Simulation summary

Formula  Space group  System  expt.  Method  Remark  Result
AgAsS  Pnma  -  -  r2SCAN  -  formation energy from the elements -0.12 eV per atom
CuYPbS3  Pnma  -  -  r2SCAN  -  elongation of the Wulff shape 1.05; equilibrium crystal shape (ECS) flatness 1.96; surface area fraction of the dominant form on the equilibrium crystal shape 35 %; mean specific surface energy of the Wulff polyhedron 0.444 J/m^2; formation energy E_f of 5 nm NPs -1.221 eV per atom; sphericity of the equilibrium crystal shape 0.84
Zn16TiGe15As8P24  P1  (1-10) slab  -  r2SCAN  -  surface energy σ 0.87 J/m^2
SrIn2O4  Pnma  -  band gap 3.6 eV (tunnel structure)  TASK  -  calculated Eg 3.60 eV
Fe2Dy3Si3  Cmcm  (010) slab  -  r2SCAN  -  workfunction 2.73 eV
Mg8Cd3SnS12  P1  -  -  r2SCANh  -  calculated Eg 2.36 eV
RhScO3  Pnma  -  -  r2SCAN  -  elongation of the Wulff shape 1.01; equilibrium crystal shape (ECS) flatness 1.069; mean specific surface energy of the Wulff polyhedron 1.81 J/m^2; formation energy E_f of 5 nm NPs -2.202 eV per atom
WSn16Ca7O32  P1  -  -  r2SCAN  -  density 5.62 g/cm^3; signed distance to the hull of all other phases (positive above) 181 meV/atom; cohesive energy of the solid 4.93 eV per atom
CdK6O4  P63mc  -  -  r2SCAN+rVV10  -  magnetic moment 0.00 Bohr magnetons per atom
Ga3Nb12Ge  Pmmm  -  -  r2SCAN  -  formation energy from the elements -0.26 eV per atom
AuTi3N  Pm-3m  (111) slab  -  r2SCAN  -  workfunction 4.63 eV
Cu4Na2S3  C2/m  -  volume 16.50 Å³/atom (diffraction)  r2SCAN  -  volume 16.3 Å³/atom
GaSr2O4  I4/mmm  -  -  r2SCAN  -  calculated Eg 0.00 eV
Sc4LiO5  I4/m  -  -  r2SCAN  -  density 4.22 g/cm^3; signed distance to the hull of all other phases (positive above) 47 meV/atom; cohesive energy of the solid 6.37 eV per atom; total density of states (TDOS) at EF 0.29 per eV per atom
Zn2FeV3O11  P-1  -  -  r2SCAN+U  -  density 4.14 g/cm^3; signed distance to the hull of all other phases (positive above) 4 meV/atom
Rb2CdSiSe4  I-42m  (100) surface  -  r2SCAN+rVV10  -  ionization energy (IE) calculated with a semilocal XC functional 5.95 eV; χ (semilocal DFT) 3.04 eV
AlNa3P2  Ibam  -  density 1.94 g/cm³ (orthorhombic, X-ray density)  r2SCAN+rVV10  -  density 1.99 g/cm^3; signed distance to the hull of all other phases (positive above) -60 meV/atom; cohesive energy of the solid 3.03 eV per atom
ordered NiGe0.25Si0.75  P21/m  -  -  r2SCAN  21% if the elements aren't told apart  surface area fraction of the dominant form on the equilibrium crystal shape 15 %
SnY2I2  R-3m  -  -  r2SCAN+rVV10  -  bulk modulus B0 25 GPa
C6H4B2N2SeCl6  C2/c  -  -  DD-RSH-CAM with spin-orbit coupling  -  calculated DD-RSH-CAM direct–fundamental gap difference Eg,dir − Eg 0.00 eV
Pd5CeAs  R-3  -  -  r2SCAN  -  formation energy from the elements -0.66 eV per atom
caesium hexafluorosilicate  Fm-3m  -  -  r2SCAN+rVV10  -  density 4.02 g/cm^3; signed distance to the hull of all other phases (positive above) -84 meV/atom; cohesive energy of the solid 4.77 eV per atom
Tm3Pd4Ge4  Immm  (121) surface  -  r2SCAN  on (121), next to Pd and Tm  r2SCAN energy of H2S fragments coadsorbed on neighboring sites -1.61 eV
TcLi2Cl6  R-3  -  -  HSE06  -  calculated minimum direct band gap 3.24 eV
Ti2Zr  P6/mmm  (20-21) slab  -  r2SCAN  -  workfunction 3.20 eV
Cu20O8(AsO4)7(PO4)  P1  -  -  r2SCAN+U  -  magnetic moment 0.00 Bohr magnetons per atom
double perovskite WCoCa2O6  -  -  -  r2SCAN+U  -  density 5.97 g/cm^3; signed distance to the hull of all other phases (positive above) -11 meV/atom
Cs10Mo6N15  R-3c  -  -  r2SCAN  -  magnetic moment 0.00 Bohr magnetons per atom
MnSr2SbO6  I4/m  -  -  r2SCAN+U  -  bulk modulus B0 150 GPa
Ni3Se8  R-3  -  -  r2SCAN+rVV10  the magnetic order is undecided  largest local moment 0.99 μB; saturation magnetisation μ_0M_s 0.05 T; magnitude of the spin polarization at the Fermi level 42 %; energy gain of the FM state over the most stable alternative spin configuration -47 meV per magnetic atom
ordered Cd0.125Zn0.875SnAs2  I-4  (103) slab  -  r2SCAN  may be polar  surface energy σ 0.77 J/m^2
Zr5HfC6  C2/m  temperature: 1600  -  PET-MAD, by classical dynamics  -  average linear CTE (300–1600 K, MD with a universal MLIP) 7.1 ppm/K